DFT results

With r²SCAN+U, we obtain for VF2 (Pmn21) a mean atomic volume of 12.7 A^3/atom. Measurements on VF2 (P42/mnm) find a volume of 12.44 Å³/atom (diffraction).